First-principles data

| crystal | space group | observed | method | remark | result |
|---|---|---|---|---|---|
| Pb2SnTiO6 | Imm2, #44 | - | LDA+U | - | lowest zone-centre optic mode frequency (negative when imaginary) -116.6 cm-1 |
| H2HfTeO6 | R-3, #148 | - | PET-MAD-S 1.6 (machine-learned potential) | - | average volume per atom 9.1 Å³/atom |
| AuAl | R-3m, #166 | - | r²SCAN | - | average volume per atom 16.8 Å³/atom |
| trigonal Se | P3121 | smallest direct gap = 1.95 eV (at an unstated temperature) | optB88-vdW | doubtful: it relaxed to a cell whose proportions differ from the given one's by over 8% | computed lowest direct bandgap 0.451 eV |